## Ni3MnGe2 (P2_1/m, no. 11)
r²SCAN results
bulk elastic modulus: 144 GPa

## Y3GeN2 (P6_3/mmc, no. 194)
r²SCAN results
bulk elastic modulus: 125 GPa

## Ga4SiC4 (P63mc)
r²SCAN results
bulk elastic modulus: 159 GPa

## Na2Sb4O11 (R-3c, no. 167)
r²SCAN results
bulk elastic modulus: 164 GPa

## MoTa4C4 (I4/m, no. 87)
r²SCAN results
bulk elastic modulus: 292 GPa

## AlIn3Cu4Se8 (P1, no. 1)
r²SCAN+rVV10 results
bulk elastic modulus: 67 GPa

## 2H-molybdenum disulfide (P6_3/mmc, no. 194)
r²SCAN+rVV10 results
bulk elastic modulus: 58 GPa
lab value: bulk modulus 53.4 GPa (powder, energy-dispersive synchrotron XRD in a diamond anvil cell)

## MgCs3F5 (I4/mcm, no. 140)
r²SCAN results
bulk elastic modulus: 25 GPa

## Rh4Ru (R-3m, no. 166)
r²SCAN results
bulk elastic modulus: 293 GPa

## orthorhombic antiperovskite Ca3AsN
r²SCAN+rVV10 results
bulk elastic modulus: 67 GPa

## BiSc2Te (P6_3/mmc, no. 194)
r²SCAN+rVV10 results
bulk elastic modulus: 68 GPa

## CoFe2B2 (Cmmm, no. 65)
r²SCAN results
bulk elastic modulus: 202 GPa

## LiPdZn4 (Cmcm)
r²SCAN+rVV10 results
bulk elastic modulus: 102 GPa

## ScMn2O5 (Cmcm, no. 63)
r²SCAN results
bulk elastic modulus: 164 GPa

## In7Pt4La3 (C2/m, no. 12)
r²SCAN+rVV10 results
bulk elastic modulus: 98 GPa

## Y2CaO2 (I4/mmm, no. 139)
r²SCAN+rVV10 results
bulk elastic modulus: 44 GPa

## Ta2TiN (P4/nmm, no. 129)
r²SCAN results
bulk elastic modulus: 219 GPa

## Cs4SrSn3Se9 (R3)
r²SCAN results
bulk elastic modulus: 17 GPa

## Sc11RhW12O48 (P2/m)
r²SCAN+U results
bulk elastic modulus: 221 GPa

## Ge5Te6 (P-31c)
r²SCAN results
bulk elastic modulus: 24 GPa

## SnYb (P4/mmm, no. 123)
r²SCAN+rVV10 results
bulk elastic modulus: 54 GPa

## Sn2Bi2Te5 (P-3m1, no. 164)
r²SCAN+rVV10 results
bulk elastic modulus: 30 GPa

## AlAu5Ag (P4/mmm, no. 123)
r²SCAN results
bulk elastic modulus: 129 GPa

## RbBa4Sb3O (I4/mcm)
r²SCAN+rVV10 results
bulk elastic modulus: 28 GPa

## Sc3MoN4 (C2/m)
r²SCAN results
bulk elastic modulus: 230 GPa

## Ti2Fe4O9 (P1, no. 1)
r²SCAN+U results
bulk elastic modulus: 192 GPa

## Mg3HgSe4 (P-43m)
r²SCAN results
bulk elastic modulus: 49 GPa

## V3CrIr4 (P4/mmm)
r²SCAN results
bulk elastic modulus: 276 GPa

## Ba5Nb2O9(O2) (C2/c)
r²SCAN results
bulk elastic modulus: 83 GPa

## Sn5TiO12 (Cmmm, no. 65)
r²SCAN results
bulk elastic modulus: 212 GPa

## GaIrO4 (P21/c)
r²SCAN results
bulk elastic modulus: 236 GPa

## Zn7Sb2O12 (C2/c, no. 15)
r²SCAN results
bulk elastic modulus: 156 GPa